MgSnPAs (space group No. 160); PET-MAD-S 1.6 (machine-learned potential); volume 26.5 Å³ per atom
LiHgPO4 (space group No. 62), lattice fixed to that of LiCdPO4; PBEsol; mean distance to the nearest neighbour 1.717 Å; mean distance from the Hg site to its 6 nearest neighbours 2.341 Å
YCoGa5 intermetallic (space group No. 123), pressure: 1.5 GPa; PET-MAD-S 1.6 (machine-learned potential) (remark: without LO-TO splitting); highest zone-center phonon 258 cm⁻¹
lead titanate (space group No. 38); PBE; volume 13.1 Å³ per atom; vs measured: PbTiO3 (P4mm): volume 12.67 Å³/atom (158 K, diffraction)
NbTiO4 (space group P21/c); PBEsol; volume 11.1 Å³ per atom
ZnSiTe3, 2D form; MACE-MPA-0 (machine-learned potential) (remark: without LO-TO splitting); highest zone-center phonon 260 cm⁻¹
aluminum gallium oxide (AlGaO3) (space group No. 161), +3.6% equibiaxial strain in (0001), other strain components zero; SevenNet-l3i5 (machine-learned potential); energy relative to the unstrained cell 38.63 meV/atom; mean in-plane stress, positive in tension 17.07 GPa
HfGeSi (space group Fdd2); r²SCAN+SOC; density of states within about 0.2 eV of the Fermi level 0.284 states/eV per atom
hexagonal gallium phosphide, -0.5% equibiaxial strain in (0001); PBE+D4 (remark: doubtful); electron effective mass 0.32 electron masses; vs measured: GaP (F-43m): electron mass 0.25 m_e (n-type, cyclotron mass, B along [100], pulsed-field cyclotron resonance)
Co2NiCu intermetallic (space group No. 160), +0.8% equibiaxial strain in (10-10); r2SCAN; magnetic moment 1.04 μB per atom
tetragonal BaTiO3 (space group P4mm), -3% biaxial strain in the (100) plane; GW (G0W0@LDA); theoretical band gap 3.32 eV; vs measured: unstrained BaTiO3 (tetragonal, P4mm): band gap 3.2 eV
LiBiWO6 (space group Imma); PBEsol; formation energy -1.58 eV per atom
lithium indium oxide (space group No. 166); MACE-MPA-0 (machine-learned potential); volume 11.3 Å³ per atom
Al4PAs2Sb (space group No. 6), -0.75% equibiaxial strain in (010); GFN1-xTB (tight binding); lowest optical phonon at the zone centre (negative if imaginary) -34.49 cm⁻¹
CsCl-type iron monoaluminide; MACE-MPA-0 (machine-learned potential) (remark: without LO-TO splitting); highest zone-center phonon 294 cm⁻¹
SnZnSSe (space group No. 156); vdW-DF2; volume 31.4 Å³ per atom
Si3Ge2Sn (space group No. 44); PBEsol; volume 23.0 Å³ per atom
orthorhombic lead chloride, -1.6% uniaxial deformation along [100]; PBEsol; lowest optical phonon at the zone centre (negative if imaginary) 23.94 cm⁻¹; mean electronic relative permittivity 5.231; long-wavelength refractive index (mean over directions) 2.287; vs measured: unstrained PbCl2 (Pnma): electronic permittivity 4.5 (square of refractive index); unstrained PbCl2 (cotunnite, Pnma): refractive index 2.217 (at 589 nm, natural mineral)
FePt2 intermetallic (space group No. 139), lattice fixed to that of FeNi2; r2SCAN (remark: doubtful); lowest optical phonon at the zone centre (negative if imaginary) 156.8 cm⁻¹
cobalt disilicide (space group No. 191); r2SCAN (remark: doubtful: it includes the strain energy of another functional's geometry); formation energy 0.48 eV per atom; vs measured: CoSi2 (Fm-3m): formation enthalpy -102.9 kJ/mol
Mn2Cl3Br3, sheet; PBE (remark: without LO-TO splitting); highest zone-center phonon 286 cm⁻¹
trigonal Se (space group P3221), at 6 GPa; PBE+D3(BJ); change in volume -13.53 %
ScGaP2O8 (space group No. 81), +2% equibiaxial strain in (001); HSEsol; theoretical band gap 6.78 eV
ordered AlTe0.5Se0.5, 2D form; PBEsol; electron effective mass 0.43 electron masses
CuO (space group P42/mmc), +3% biaxial strain in the (001) plane; PBE+D3(BJ); density of states within about 0.2 eV of the Fermi level 0.550 states/eV per atom; mean Fermi velocity 3.023 10⁵ m/s
Sr2HfNbO6 (space group P4/mmm); WC; volume 13.5 Å³ per atom
calcium trisulfide (space group No. 25); LAK (remark: doubtful: the k-mesh, or the interpolation on it, may be too coarse); volume 22.1 Å³ per atom
PbSbAsO6 (space group P-31c), +1.2% biaxial strain in the (0001) plane; LDA; hole mass (harmonic mean over directions) 0.664 m_e; energy relative to the unstrained cell 3.540 meV/atom; mean in-plane stress, positive in tension 3.521 GPa
C15 ZrFe2 (space group Fd-3m); PBEsol; density of states within about 0.2 eV of the Fermi level 0.871 states/eV per atom; spin polarisation near the Fermi level -14.93 %; shear modulus (Hill average) 74.44 GPa; Young's modulus (Hill average) 195.6 GPa; elastic constant C11 251.7 GPa; elastic constant C12 136.7 GPa; vs measured: shear modulus 75.6 GPa (longitudinal and transverse sound velocities), Young's modulus 186 GPa (polycrystal, sound velocities)
tin monoxide, 2D form; PBE; ionization energy 5.45 eV
ordered In0.5Al0.5Sb (space group No. 156); HSE06@PBE; theoretical smallest direct gap 1.105 eV
tantalum tin sulfide (Ta3SnS8) (space group No. 44); r²SCAN+rVV10 (remark: doubtful: it includes the strain energy of another functional's geometry); formation energy -0.94 eV per atom